Computed values

Al2N5Sc2Y (R3m, no. 160); r2SCAN; formation energy -1.7 eV per atom
Cs2I4InNa (P2/m, no. 10); r2SCAN; formation energy -1.5 eV per atom
NbS2Se3Sn3 (P3m1, no. 156); HSE06; density of states within about 0.2 eV of the Fermi level 0.189 states/eV per atom
ScInAl2N4 (P-4m2); r2SCAN; calculated smallest direct gap 2.506 eV
BiBrCa4Te2 (I4/mmm, no. 139); r2SCAN (remark: doubtful); mean electron effective mass 0.38 electron masses
Ge4Se6Sn (C2/m, no. 12); PBEsol; bulk modulus 44 GPa
Ta5Pt (Cmmm); LDA (VWN); density of states within about 0.2 eV of the Fermi level 0.782 states/eV per atom
Li3TaTe4 (P-43m, no. 215); PBEsol; bulk modulus 8 GPa
Lu6O2Pb3 (I4/mmm, no. 139); r2SCAN; density of states within about 0.4 eV of the Fermi level 0.449 states/eV per atom
L21 AlMnRh2; HISS (remark: without LO-TO splitting); highest zone-center phonon frequency 291 cm⁻¹
CaAuZn2Si (I4mm), -1.2% uniaxial strain along [100]; HSE06; lowest optical phonon at the zone centre (negative if imaginary) 90.42 cm⁻¹
As2C2Ti3V (P3m1, no. 156), constrained to the Ti3VC2Sb2 lattice; MS1; density of states within about 0.2 eV of the Fermi level 0.468 states/eV per atom
Ni2Pt3 (C2/m, no. 12); r2SCAN; mean distance from the Pt site to its 12 nearest neighbours 2.688 Å
NbSi6TiV (Fmm2, no. 42); PBEsol; density of states within about 0.2 eV of the Fermi level 0.467 states/eV per atom; shear modulus (Hill average) 110.6 GPa; Young's modulus (Hill average) 272.6 GPa; Poisson's ratio (Hill average) 0.233; longitudinal speed of sound in a polycrystal 8.082 km/s; transverse speed of sound in a polycrystal 4.772 km/s
CsRbF2 (P4/mmm); SCAN+rVV10; hole mass (harmonic mean over directions) 2.722 m_e
GaLi2ScSe4 (I-4, no. 82); HSE06; mean electron effective mass 0.68 electron masses
AlBN2 (Cm, no. 8); LDA; volume 9 Å³ per atom
InGa3Te2S2 (P3m1); rVV10; formation energy -0.4 eV per atom
As2In4NP (P-42m, no. 111); r²SCAN+D3(BJ); density of states within about 0.2 eV of the Fermi level 0.069 states/eV per atom
Al5P2Sb3 (I-4m2, no. 119); HSE06; calculated band gap 1.3 eV
LuCo2Ge2 (I4/mmm), +3% uniaxial strain along [001]; PBEsol (remark: without LO-TO splitting); highest zone-center phonon frequency 319 cm⁻¹
CN3Nb3Ti (Pm-3m, no. 221); LAK (remark: doubtful: the pseudopotential, basis or grid may have caused an error); volume 11 Å³ per atom
NbTiVW (F-43m, no. 216), under biaxial strain of -0.75% in the (001) plane; HSE06 (remark: without LO-TO splitting); highest zone-center phonon frequency 231 cm⁻¹
SSb2Sn2Te4 (P-3m1, no. 164); r²SCAN-L (remark: doubtful: the gap is so narrow that the bands may be inverted); hole mass (harmonic mean over directions) 0.093 m_e
CaF2-type cobalt disilicide, uniaxial strain ∥ [111]: -1%; GFN1-xTB (tight binding); volume 14 Å³ per atom [lab value: unstrained CoSi2 (Fm-3m): volume = 12.87 Å³/atom (diffraction)]
Cd2Hg2S5Zn (I-4m2, no. 119); PBEsol; formation energy -0.5 eV per atom
rock-salt strontium monoxide (Fm-3m, no. 225), under biaxial strain of -1.2% in the (110) plane; r2SCAN; calculated smallest direct gap 3.788 eV [lab value: unstrained SrO (NaCl type, Fm-3m): smallest direct gap = 5.79 eV (single crystal, 2 K, direct gap at X point)]
CsSiS3 (P-1), on the lattice of CsSiSe3; HISS+SOC; lowest optical phonon at the zone centre (negative if imaginary) 26.48 cm⁻¹
BY2 (R-3m, no. 166); LDA; volume 23 Å³ per atom
scheelite-type zirconium orthogermanate, under biaxial strain of +1.5% in the (001) plane; LAK; calculated smallest direct gap 4.660 eV
AlGaSc2 (P4/mmm, no. 123); rev-vdW-DF2; density of states within about 0.2 eV of the Fermi level 0.429 states/eV per atom; mean Fermi velocity 3.835 10⁵ m/s
BaLaTe2 (R-3m, no. 166), under biaxial strain of +2% in the (0001) plane; r²SCAN+D3(BJ); density of states within about 0.2 eV of the Fermi level 0.523 states/eV per atom; mean Fermi velocity 5.131 10⁵ m/s; energy relative to the unstrained cell 5.220 meV/atom; mean in-plane stress, positive in tension 1.106 GPa